CuC10N2H6I4Cl2 (P-1): calculated and measured properties

Volume
- calculated, rVV10: 17.33 Å³/atom
- calculated, r2SCAN+D3(BJ): 17.67 Å³/atom
- calculated, r2SCAN+rVV10: 17.38 Å³/atom
- expt.: 18.06 Å³/atom (293 K, diffraction)